Task: estimate the PET-OMat-S+D3(BJ) (machine-learned potential) result for the neutral Cu vacancy (V_Cu) (site 2 of 3) in SrHfCu10 [#191] (36-atom host supercell, chemical potentials taken from the elemental phases).
Answer: ΔEf 1.25 eV

Task: estimate the AM05 result for MgZnSe2 [#123] (remark: doubtful).
Answer: density of states within about 0.2 eV of the Fermi energy 0.146 states/eV per atom

Q: What does DFT (PBE) give for a (100) film of CaCO (about 9 Å thick, with Si for the outermost C)?
A: The vacuum work function is 4.08 eV.

Task: estimate the r2SCAN+D3(BJ) result for the (11-20) surface of Ga3Al2P5 [R3m] (3.9 Å film) (remark: doubtful: it includes the strain energy of another functional's geometry).
Answer: E_surf 0.88 J m-2

Q: What does DFT (PBE) give for the (010) surface of CoAgCu [P21/m] (4.0 Å film)?
A: The density of states within about 0.2 eV of the Fermi energy is 0.873 states/eV per atom, the spin polarisation near the Fermi level is -59.96 % and the highest spin moment of any atom is 1.909 μ_B.

Q: What does DFT (PBEsol) give for a (100)-oriented CaCo2P2 surface [#139] (slab thickness = 3.8 Å)?
A: The average nearest-neighbour interatomic distance is 2.260 Å, the slab thickness d between the centres of the outermost atoms is 2.106 Å and the minimum interatomic distance is 2.135 Å.

Task: estimate the PET-OMat-S (machine-learned potential) result for a (11-20)-oriented CdPb surface [#187] (slab thickness = 6.8 Å).
Answer: E_surf 0.19 J m-2

Task: estimate the PET-OMAD-S (machine-learned potential) result for rhombohedral Bi [#166].
Answer: mean atomic volume 34.4 Å³ per atom
As measured, it has a volume of 35.39 Å³/atom (diffraction).

Q: What does DFT (PBEsol) give for a neutral native O interstitial (O_i) in MgCaO2 [#166] (28-atom host supercell, chemical potentials taken from the elemental phases)?
A: The ΔEf is 1.62 eV.

Q: What does r2SCAN meta-GGA give for Hf2Ag [#139]?
A: The density of states within about 0.4 eV of the Fermi energy is 0.417 states/eV per atom.

Q: What does DFT (PBE) give for a Pb-on-Ga substitution (Pb_Ga) (site 2 of 3) in In3Ga3Al2As8 [#156] (substituted fraction x = 1/9)?
A: The cell length a is 4.200 Å, the c-axis length is 27.54 Å, the average distance from the dopant site to its 4 nearest neighbors is 2.790 Å and the change in cell volume per atom is 1.630 %.

Q: What does DFT-LDA give for a (001)-oriented rutile HfO2 surface [#136] (slab thickness = 8.0 Å)?
A: The calculated VBM–CBM gap is 3.09 eV.
Experiment gives bulk HfO2 (phase not stated) a band gap of 5.8 eV (approximate value).

Task: estimate the PET-OMat-S (machine-learned potential) result for D022 VNi3 [#139].
Answer: mean atomic volume 11.2 Å³ per atom
Experimentally, it has a volume of 11.14 Å³/atom (diffraction).

Q: What does MACE-MPA-0 (machine-learned potential) give for Mn2Fe2Co [#8]?
A: The mean atomic volume is 10.9 Å³ per atom.

Q: What does DFT-LDA give for a Sn-on-Bi substitution (Sn_Bi) (next to 1 Se and 5 Te) in Bi3SbSeTe5 [#1] (substituted fraction x = 1/9) (remark: doubtful: it includes the strain energy of another functional's geometry)?
A: The substitution energy is 0.04 eV.

Q: What does LDA (VWN)+SOC give for bct In?
A: The density of states within about 0.2 eV of the Fermi energy is 0.469 states/eV per atom and the mean Fermi velocity ⟨vF⟩ is 14.52 10⁵ m/s.

Q: What does DFT (PBEsol) give for the (10-10) surface of Ge3Sn [P-3m1] (7.2 Å film, hydrogen-capped)?
A: The electron affinity is 3.82 eV.

Task: estimate the PET-OMAD-S (machine-learned potential) result for a (110)-oriented HfTaC2 surface [#123] (slab thickness = 11.3 Å).
Answer: E_surf 1.74 J m-2

Task: estimate the PBE+D4 result for a (100)-oriented Ga3AsSb2 surface [#119] (slab thickness = 8.4 Å).
Answer: ionization energy 4.52 eV

Q: What does revTPSS give for N substituting for O (site 1 of 4) in Sr4Ti3O10 [I4/mmm] (10% N)?
A: The calculated highest occupied to lowest unoccupied eigenvalue gap is 0.000 eV.

Q: What does r2SCAN meta-GGA give for the (110) surface of SrB6 [Pm-3m] (8.9 Å film)?
A: The vacuum work function is 4.91 eV.
In experiments on SrB6 (Pm-3m), the work function is 2.67 eV (Richardson constant 0.14 A/cm2K2).

Q: What does r2SCAN+rVV10 give for a neutral In-on-Sb antisite (In_Sb) (site 3 of 4) in In5AlSb6 [#25] (24-atom host supercell, chemical potentials taken from the elemental phases) (remark: doubtful: it includes the strain energy of another functional's geometry)?
A: The ΔEf is 1.51 eV.

Q: What does r2SCAN+D3(BJ) give for Sb3GaSe2S2Te2 [Cm]?
A: The mean atomic volume is 27.3 Å³ per atom.

Q: What does DFT (PBE) give for Cd2HgS2Te [#156] (remark: doubtful: it includes the strain energy of another functional's geometry)?
A: The formation energy is -0.42 eV atom⁻¹.